Crystal & Space group & Functional & Mean atomic volume [Å³/atom] & experimental value \\
\hline
NiO & Fm-3m & vdW-DF2 & 10.0 & volume 9.11 Å³/atom (diffraction) \\
RhGe (rhodium monogermanide) & Pnma & MS2 & 14.7 & volume 15.01 Å³/atom (diffraction) \\
half-Heusler HfPtSn & - & vdW-DF-cx & 21.0 & volume 20.94 Å³/atom (diffraction) \\
monoclinic CuF2 & P21/c & optB86b-vdW & 11.8 & volume 11.45 Å³/atom (diffraction) \\